Computed values

When MgSbF5 (P21/c) (+1.6% biaxial strain in the (010) plane) is calculated with r2SCAN meta-GGA, the computed Eg is 4.73 eV.
When AlBN₂ (P4̄m2, tetragonal) is calculated with r2SCAN meta-GGA, the atomic volume is 8.1 Å^3/atom.
When MgScGaSnN4 (Pm) is calculated with PET-OMAD-S (machine-learned potential), the atomic volume is 13.3 Å^3/atom.
We ran GGA-PBE on B₃N₂Sb (Imm2, orthorhombic) (with the lattice vectors of B₃N₂As) and found that its DOS within ~0.2 eV of EF is 0.116 states/eV per atom.
We ran GGA-PBEsol on ordered Mg₀.₅Zn₀.₅Se (P3m1, trigonal) ((0001)-plane biaxial strain: +1.6%) and found that its static dielectric constant is 9.1.
When strontium ruthenium tin oxide (Sr₂RuSnO₆) (I4/m, tetragonal) (-1.6% strain applied along the [001] axis) is calculated with SevenNet-0 (machine-learned potential), the strain energy is 1.907 meV atom⁻¹ and the σ (uniaxial, tension positive) is -2.927 GPa.
When AuInSn₂ intermetallic (P3̄m1, trigonal) is calculated with PET-OMat-S (machine-learned potential), the formation enthalpy is -0.07 eV atom⁻¹.
We ran PBE+U on Ba₂GdTl₁₀In intermetallic (Immm, orthorhombic) and found that its magnetic moment is 0.00 Bohr magnetons per atom.
When In₄NP₂Sb (P4̄m2, tetragonal) is calculated with PET-OMat-S (machine-learned potential), the lowest zone-centre optic mode frequency (negative when imaginary) is 38.26 cm-1.
We ran r2SCAN meta-GGA on ZnAl7 (P4/mmm) and found that its DOS within ~0.2 eV of EF is 0.335 states/eV per atom.
We ran DFT-LDA on natrite (Na₂CO₃) ((001)-plane biaxial strain: +1.5%) and found that its computed lowest direct band-gap energy E_dir is 3.861 eV.
When ordered CdS₀.₅Se₀.₅ (P4̄m2, tetragonal) is calculated with GGA-PBE, the computed Eg is 0.70 eV.
We ran GW (G₀W₀@PBE) on fluorite-type MgF₂ (Fm3̄m, cubic) and found that its computed lowest direct band-gap energy E_dir is 10.99 eV. Experiment gives MgF2 (P42/mnm) a band gap of 12.4 eV (reflectance).
When cubic MgNaF₃ is calculated with r2SCAN meta-GGA, the incompressibility is 79 GPa. Experimentally, MgNaF3 (Pnma) has a bulk modulus of 75.6 GPa (single crystal, Brillouin scattering).
When SnCs₂Br₄Cl₂ (I4/mmm, tetragonal) is calculated with MACE-MPA-0 (machine-learned potential) (remark: without LO-TO splitting), the highest phonon wavenumber at q = 0 (without LO–TO splitting) is 275 cm-1.
When MoZrCS (P6̄m2, hexagonal) ((0001)-plane biaxial strain: +1%) is calculated with PET-MAD-S 1.6 (machine-learned potential), the atomic volume is 14.4 Å^3/atom.
We ran PBE+U on strontium chromium tantalum oxide (Sr₃CrTaO₇) (I4mm, tetragonal) and found that its atomic volume is 13.9 Å^3/atom.
When Ba2AlNbO6 (P4/mmm) is calculated with PET-OMat-S (machine-learned potential) (remark: without LO-TO splitting), the highest phonon wavenumber at q = 0 (without LO–TO splitting) is 672 cm-1.
We ran r2SCAN meta-GGA on Cd₃SnSe₂Te₂ (C2/m, monoclinic) and found that its atomic volume is 26.6 Å^3/atom.
We ran GGA-PBEsol on lanthanum yttrium oxide (LaYO₃) (P3̄m1, trigonal) (with the lattice vectors of LaScO₃) and found that its computed lowest direct band-gap energy E_dir is 3.814 eV.
When barium lead tin oxide (Ba₂PbSnO₆) (Fm3̄m, cubic) is calculated with GGA-PBE, the lowest zone-centre optic mode frequency (negative when imaginary) is -126.7 cm-1.
When columbite TiO₂ is calculated with DFT-LDA, the harmonic average of the effective mass of holes over crystal directions is 1.435 m_0. In the lab, TiO2 (anatase, I41/amd) shows a hole mass of 0.8 m_e.
When barium cadmium mercury selenide (Ba₂CdHgSe₄) (Pmn2₁, orthorhombic) is calculated with MACE-MPA-0 (machine-learned potential), the incompressibility is 32 GPa.
We ran BLYP on lanthanum titanium iron silicide (LaTiFe₄Si₄) (C2/m, monoclinic) (remark: doubtful) and found that its magnetic moment is 0.00 Bohr magnetons per atom.
When Ba2CoMoO6 (Fm-3m) (at 5 GPa) is calculated with r2SCAN meta-GGA, the atomic volume is 12.7 Å^3/atom. In experiments on Ba2CoMoO6 (Fm-3m) at ambient pressure, the volume is 13.22 Å³/atom (diffraction).
We ran optB88-vdW on Nb₂Ta₂Li₃NaO₁₂ (Cm, monoclinic) ((001)-plane biaxial strain: +3%) and found that its computed lowest direct band-gap energy E_dir is 3.574 eV.
When scandium yttrium gallium nitride (Sc₂YGa₃N₆) (Cm, monoclinic) is calculated with MACE-MPA-0 (machine-learned potential), the atomic volume is 11.8 Å^3/atom.
We ran GGA-PBE on BiRb₃SbCl₉ (P3m1, trigonal) and found that its harmonic average of the effective mass of holes over crystal directions is 1.178 m_0.
When Sc2MnS4Cl2 (I4/mmm) is calculated with GGA-PBE, the cell length a is 7.130 Å, the unit cell dimension c is 10.08 Å, the theoretical density is 2.229 g/cm^3, the average nearest-neighbor distance is 2.392 Å, the shortest bond length from S to its first coordination sphere is 2.289 Å and the maximum first-shell S–neighbour separation r_max is 2.532 Å.
When iron bismuth oxide (FeBi₂O₄) (P4/ncc, tetragonal) is calculated with PBE+U, the cell length a is 8.734 Å and the unit cell dimension c is 6.034 Å.
We ran PET-OMAD-S (machine-learned potential) on HfTaAlC (P-6m2) and found that its energy per atom referenced to the P3̄m1-ordered phase with 0% unlike pairs is -13.25 meV atom⁻¹.
We ran r2SCAN meta-GGA on ordered In₀.₅Al₁.₅Se₃ (Cm, monoclinic) and found that its theoretical density is 4.682 g/cm^3, its average nearest-neighbor distance is 2.436 Å, its cell length a is 16.85 Å, its lattice parameter b is 3.865 Å, its unit cell dimension c is 7.453 Å and its β (conventional cell) is 102.0 °.